1. GeSb2S2Te2 (R3m), neutral Sb_i center, 28-atom simulation cell, with respect to the elemental phases: vdW-DF (remark: doubtful: it includes the strain energy of another functional's geometry) ΔEf 3.20 eV
2. 3R-gallium selenide: HSE06@PBE theoretical lowest direct band-gap energy E_dir 1.395 eV; vs observed: band gap = 2.1 eV (Photoluminescence)